Formula  Space group  Case  Functional  Volume [Å³ per atom]  expt.
orthorhombic intermetallic Ta₂NbWAl₁₂  Pmmm, No. 47  P = 20 GPa  PET-MAD-S 1.6 (machine-learned potential)  14  -
trigonal tin oxide SnO₂  P3₂21, No. 154  -  DFT-PBE  18  SnO2 (P42/mnm): volume 11.92 Å³/atom (diffraction)
trigonal lanthanum yttrium oxide LaYO₃  P3m1, No. 156  -  WC  15  -
PbZrO3  Amm2  -  LAK  15  volume 14.36 Å³/atom (diffraction)
cubic strontium indium tantalum oxide Sr₂InTaO₆  Fm3̄m, No. 225  -  DFT-PBEsol  14  volume 13.84 Å³/atom (diffraction)
monoclinic tantalum niobium oxide TaNbO₅  P2₁/m, No. 11  -  PET-MAD-S 1.6 (machine-learned potential)  14  -
Cr3Si-type V₃Pt  -  +2% strain applied along the [001] axis  MEAM (force field)  14  unstrained V3Pt (Pm-3n): volume 13.89 Å³/atom (diffraction)
bcc Sb  -  -  AM05  26  Sb (R-3m): volume 30.21 Å³/atom (299 K, diffraction)
trigonal mercury sulfide HgS  P3₁21, No. 152  P = 1 GPa  SevenNet-0 (machine-learned potential)  22  HgS (P3221) at ambient pressure: volume 23.55 Å³/atom (diffraction)
SrSnO3  Imma  -  DFT-PBE  14  SrSnO3 (Pnma): volume 13.07 Å³/atom (diffraction)
tetragonal niobium zirconium oxide NbZrO₄  P4̄m2, No. 115  -1% equibiaxial strain in (110)  MACE-MPA-0 (machine-learned potential)  11  -
rhombohedral indium iron oxide InFeO₃  R3̄c, No. 167  -  DFT (LDA)  10  InFeO3 (P63/mmc): volume 11.67 Å³/atom (296 K, diffraction)